Computed values

GFN1-xTB (tight binding) run on GaAl2As3 (gallium aluminum arsenide) (P3m1, #156) finished: lowest optical phonon at the zone centre (negative if imaginary) = 43.22 cm⁻¹
HSE06@PBE run on cadmium metastannate (C2/m, #12) finished: calculated smallest direct gap = 2.349 eV; vs experiment: CdSnO3 (Pnma): optical gap = 3.0 eV (at an unstated temperature)
optB86b-vdW run on TiTaNb2N4 (titanium tantalum niobium nitride) (P4/mmm, #123), at a pressure of 1.5 GPa finished: volume = 10.5 Å³/atom
PBE+D3(BJ) run on CeOTe (F-43m, #216) finished: volume = 24.8 Å³/atom
GW (G₀W₀@LDA) run on zirconium(IV) selenide (P42/nmc, #137) finished: calculated band gap = 0.68 eV; vs experiment: ZrSe2 (1T, P-3m1): band gap = 1.1 eV
PET-OMAD-S (machine-learned potential) run on InB2AlN4 (P3m1, #156) finished: shear modulus (Hill average) = 88.11 GPa, Young's modulus (Hill average) = 232.8 GPa, elastic constant C11 = 288.6 GPa, elastic constant C12 = 188.8 GPa, elastic constant C13 = 106.4 GPa, elastic constant C33 = 615.4 GPa
PBEsol run on GeSi5N8 (Pm, #6) finished: mean electron mass = 0.47 m_e
TPSS run on ScTaCO (P-6m2, #187) finished: density of states within about 0.2 eV of the Fermi level = 0.151 states/eV per atom